Crystal, Space group, System, Functional, Result, observed
mcconnellite (cuprous chromite), -, at 300 kelvin, r²SCAN+U, phononic part of the thermal conductivity 66 W m-1 K-1; isotopically pure lattice thermal conductivity 69 W m-1 K-1; κ_L at 100 nm grain size 29 W m-1 K-1; phononic thermal diffusivity 23 mm²/s; constant-volume volumetric heat capacity ρc_v 2.83 MJ/(m³ K); anharmonic phonon linewidth as a percentage of phonon frequency (weighted by heat capacity) 0.87, "thermal conductivity 5.5 W/(m K) (polycrystal, 300 K)"
NH4NaMnP2O7·3H2O, "Cc, no. 9", -, r²SCAN+U and HSE06, strongest infrared line wavenumber 3533 cm-1; intensity of the strongest IR band 1429 km/mol; total infrared intensity 19514 km/mol; maximum polar LO phonon wavenumber 3613 cm-1, -
CsMgPO4, P21/c, -, r2SCAN, pressure coefficient dω/dp of the highest optical phonon 7.1 cm-1/GPa; mode gamma of the highest-energy phonon 0.24; minimum phonon Gruneisen parameter with a low-frequency cutoff of 50 cm-1 -0.2; K_0 39 GPa, -
RbYTe2, "P63/mmc, no. 194", CB electrons, r²SCAN + SOC, absolute Seebeck coefficient S(T = 600 K) at doping level N = 1e+18 cm⁻³ -626 μV K⁻¹; absolute Seebeck coefficient S(T = 600 K) at doping level N = 1e+19 cm⁻³ -428 μV K⁻¹; absolute Seebeck coefficient S(T = 600 K) at doping level N = 1e+20 cm⁻³ -236 μV K⁻¹; absolute Seebeck coefficient S(T = 600 K) at doping level N = 1e+21 cm⁻³ -87 μV K⁻¹, -